Computed values

According to PBE, the (010) surface of Li2VO3 (space group Cc) (8.5 Å film) (remark: doubtful: the gap is so narrow that the bands may be crossed or inverted) has a theoretical bandgap energy of 0.05 eV.
At the rev-vdW-DF2 level, Mo2SeTe3 (space group Pmn21) shows a mean atomic volume of 24.4 Å^3/atom.
According to PBE, a Vac_Al× center (site 2 of 3) in Al3LuO6 (space group R3) (40-atom cell, from the pure elements) has a defect formation enthalpy ΔH_f of 11.14 eV.
According to PET-OMat-S (machine-learned potential), a neutral As-on-Ga antisite (site 1 of 2) in GaB6As (space group C2) (32-atom cell, from the pure elements) has a defect formation enthalpy ΔH_f of -0.59 eV.
According to rSCAN, a (110) film of LiZnN (about 10 Å thick) has an ionization potential (IP) of 3.94 eV.
According to PBEsol, a (11-20)-oriented surface of Ag2Al5 (space group R-3m) (4.3 Å film) (remark: doubtful: the cells may differ in a second way, such as a distortion that only some of them made, so their differences needn't come from the stated change) has a surface energy γ of 1.10 J m-2.
According to PBEsol0, Mg3SeTe2 (space group Immm) has a theoretical bandgap energy of 1.84 eV.
According to r²SCAN+rVV10, a 2D slab of boron nitride (BN) (space group P-6m2) (2 layers) has a theoretical bandgap energy of 5.07 eV. In the lab, BN (P-6m2) shows an optical gap of 5.83 eV (film, 1 layer, UV-vis absorption).
According to PBE0@PBE, a film, in (10-10) orientation, of cadmium selenide (CdSe) (about 15 Å thick, with Te for the outermost Se) has an ionization potential (IP) of 5.91 eV.
According to RPBE, a Vac_Ti× center in orthorhombic perovskite BTO (under +2.4% of biaxial strain in the (001) plane, 30-atom cell) has a total spin magnetic moment of the cell of 4 Bohr magnetons and a highest spin magnetic moment among all atomic sites of 0.389 Bohr magnetons.
According to HSE06@PBE, a (11-20)-oriented surface of akimotoite (magnesium metasilicate) (space group R-3) (7.1 Å film) has a theoretical lowest direct bandgap of 5.429 eV. When bulk MgSiO3 (enstatite, Pbca) is measured, the band gap is 8.8 eV (300 K, normal-incidence specular reflectance).
According to PBEsol, AlIn3O6 (space group R3) has a theoretical bandgap energy of 1.72 eV.
At the MACE-MPA-0+D3(BJ) (machine-learned potential) level, a S_Sn× center (next to 5 S and 1 Se) in S6Se2Sn3Ti (space group Cm) (24-atom cell, from the pure elements) shows a defect formation enthalpy ΔH_f of 2.86 eV.
At the rev-vdW-DF2 level, MoSeTe (space group P-3m1) shows a lattice constant a of 3.425 Å, a unit cell dimension c of 13.60 Å, a mass density of 7.272 g/cm³, a mean nearest-neighbor separation of 2.612 Å and a mean interlayer distance of 6.801 Å.
According to PBE, a (001)-oriented surface of Hf5Te4 (space group I4/m) (3.8 Å film) has an EA of 3.73 eV.
At the PET-MAD-S 1.6 (machine-learned potential) level, a 2D slab of Ga6SSe3Te2 (remark: doubtful: the cell and its end members may not have kept one structure) shows a ΔE_mix vs. isostructural 2D Ga2TeSe and 2D Ga2SSe of -7.626 meV atom⁻¹.